Computed values

Task: estimate the DFT (PBEsol) result for KRb₃Cl₄F₄ (space group Amm2) (+3.6% shear strain between [001] and [100]).
Answer: lowest optical-branch frequency at the BZ center (negative for an imaginary mode) 48.17 cm^-1

Task: estimate the DFT (PBEsol) result for calcium scandate (CaSc₂O₄) (space group P2₁/m).
Answer: volume 12.8 Å³ per atom
In the lab, CaSc2O4 (Pnma) shows a volume of 11.80 Å³/atom (diffraction).

Q: What does DFT-LDA give for MgCd₄S₂Se₃ (space group R3m)?
A: The ΔHf is -0.72 eV atom⁻¹.

Task: estimate the rMS-RPBEl result for ScBi₂O₄Br (space group P4/mmm).
Answer: ΔHf -1.73 eV atom⁻¹

Task: estimate the PET-OMat-S (machine-learned potential) result for CuAgHgGeS₄ (space group I-4).
Answer: volume 22.0 Å³ per atom

Q: What does PET-OMAD-S (machine-learned potential) give for La2AuCuGe2 (space group P3m1) (remark: without LO-TO splitting)?
A: The ω_max(Γ) is 196 cm^-1.

Q: What does DFT (PBEsol) give for MgCu₄P₂ (space group P4₂/mnm) (-0.8% biaxial strain in the (001) plane)?
A: The volume is 13.2 Å³ per atom.

Task: estimate the PET-OMat-S (machine-learned potential) result for AgIn2Sn (space group P4mm).
Answer: ΔHf 0.00 eV atom⁻¹

Q: What does DFT (PBEsol) give for HgN₂ (space group C2/m) (remark: without LO-TO splitting)?
A: The ω_max(Γ) is 2342 cm^-1.

Task: estimate the HSE06 hybrid DFT result for La₃YPd₄O₁₀ (space group Pm) (remark: doubtful: it includes the strain energy of another functional's geometry).
Answer: formation energy referenced to the P42/m phases of La₂Pd₂O₅ and Y₂Pd₂O₅ 6.190 meV atom⁻¹

Q: What does DFT-LDA give for chalcopyrite-type CuPN₂ (+0.8% uniaxial strain along [001])?
A: The theoretical energy gap is 1.88 eV.

Q: What does MACE-MPA-0 (machine-learned potential) give for ordered CaAs₀.₂₅P₂.₇₅ (space group P1) (+1% biaxial strain in the (100) plane)?
A: The volume is 23.0 Å³ per atom.

Q: What does DFT (PBEsol) give for Ir₂SbAsSe₂ (space group P2₁)?
A: The theoretical energy gap is 0.97 eV.

Task: estimate the DFT (PBEsol) result for wurtzite CdTe (space group P63mc) (+1% uniaxial strain along [0001]).
Answer: strain energy 0.474 meV atom⁻¹ and longitudinal stress in uniaxial tension (+) or compression (−) 0.562 GPa

Task: estimate the r2SCAN+D3(BJ)-ATM+SOC result for La₂ZnCu (space group Amm2).
Answer: ΔHf -0.19 eV atom⁻¹

Task: estimate the r2SCAN meta-GGA result for Sc₂ZnO₄ (space group R3m).
Answer: volume 12.2 Å³ per atom

Task: estimate the HSE06 hybrid DFT result for In₃AlAsSb₃ (space group Amm2).
Answer: theoretical smallest direct gap 0.358 eV and harmonic average of the effective mass of holes over crystal directions 0.075 m0

Q: What does HSE12s give for hcp gold (space group P6₃/mmc)?
A: The near-Fermi-level density of states (DOS, window half-width ≈ 0.2 eV) is 0.241 states/eV per atom and the average electron speed at the Fermi level is 16.11 10⁵ m/s.

Task: estimate the r2SCAN+D3(BJ) result for Ca₂CdSO₆ (space group R-3).
Answer: electron effective mass 0.48 m0

Q: What does SOGGA11 give for chalcopyrite silver aluminum selenide (space group I-42d) (remark: doubtful: it includes the strain energy of another functional's geometry)?
A: The ΔHf is -0.59 eV atom⁻¹.

Q: What does HSE06 hybrid DFT give for CsKBrI (space group R3m) (+2% uniaxial strain along [0001])?
A: The theoretical smallest direct gap is 4.716 eV.

Task: estimate the PBE0-1/3 result for In₃Al₂GaSb₆ (space group P31m) (+1.5% biaxial strain in the (0001) plane, other dimensions held).
Answer: theoretical energy gap 1.77 eV

Task: estimate the B1WC result for Cs₂Cd₂SPo₂ (space group C2/m) (+3% uniaxial strain along [001], other dimensions held).
Answer: theoretical smallest direct gap 1.741 eV

Q: What does DFT (PBEsol) give for Ag₅Al₃ (space group P4/mmm)?
A: The lowest optical-branch frequency at the BZ center (negative for an imaginary mode) is 70.18 cm^-1.

Q: What does DFT (PBEsol) give for HgRhF₆ (space group R-3)?
A: The ΔHf is -1.47 eV atom⁻¹.

Task: estimate the HSE06 hybrid DFT result for Y₄ScInN₆ (space group Pm).
Answer: density 6.054 g/cc, average nearest-neighbour interatomic distance 2.343 Å, lattice parameter along the a axis 5.870 Å, unit-cell parameter b 3.387 Å, cell length c 8.268 Å and cell angle beta (conventional cell) 90.42 °

Task: estimate the DFT (PBEsol) result for Ca₆Al₂N (space group C2/m).
Answer: ⟨dNN⟩ (N site, 6-fold coordination) 2.355 Å

Task: estimate the r2SCAN meta-GGA result for spinel nickel germanate (+2% biaxial strain in the (001) plane, other dimensions held) (remark: without LO-TO splitting).
Answer: ω_max(Γ) 700 cm^-1

Q: What does HSE06+D3(BJ) give for 3R-niobium disulfide (space group R3m) (+0.5% biaxial strain in the (0001) plane)?
A: The volume is 18.3 Å³ per atom.

Q: What does DFT (PBEsol) give for Be₂CuInTe₄ (space group I-42m)?
A: The elastic Debye temperature θD is 248.5 K.

Q: What does HSE06+D3(BJ) give for BeZnS₂ (space group P-4m2) (at 3 GPa)?
A: The theoretical smallest direct gap is 4.109 eV.

Task: estimate the PET-MAD-S 1.6 (machine-learned potential) result for wurtzite AlP (space group P63mc) (at 1.5 GPa).
Answer: volume 20.2 Å³ per atom